Computed values

compound  space group  case  functional  remark  result  expt.
orthorhombic SiS2  -  bismuth-on-silicon substitution, 1 in 16  HSE  -  computed widest gap near the Fermi level 2.413 eV; computed gap between filled and empty levels 1.116 eV; net spin moment of the cell 1 μB; largest spin moment on one atom 0.287 μB  -
ordered CdS0.75Te0.25  #115  antimony-on-sulfur substitution (site 2 of 2), 1 in 12  r2SCAN+D4  doubtful  computed widest gap near the Fermi level 0.793 eV  -
ordered Ge0.25Si0.75  #63  neutral antisite silicon on the germanium sublattice, under +2.4% of biaxial strain in the (010) plane, 32-atom cell  mBJ  -  computed widest gap near the Fermi level 0.834 eV; computed gap between filled and empty levels 0.834 eV  -
ZrS2  #186  hafnium-on-zirconium substitution, 1 in 8  HSE06+D3(BJ)  -  computed widest gap near the Fermi level 1.742 eV; computed gap between filled and empty levels 1.742 eV  undoped ZrS2 (P-3m1): band gap 1.78 eV (single crystal, optical absorption)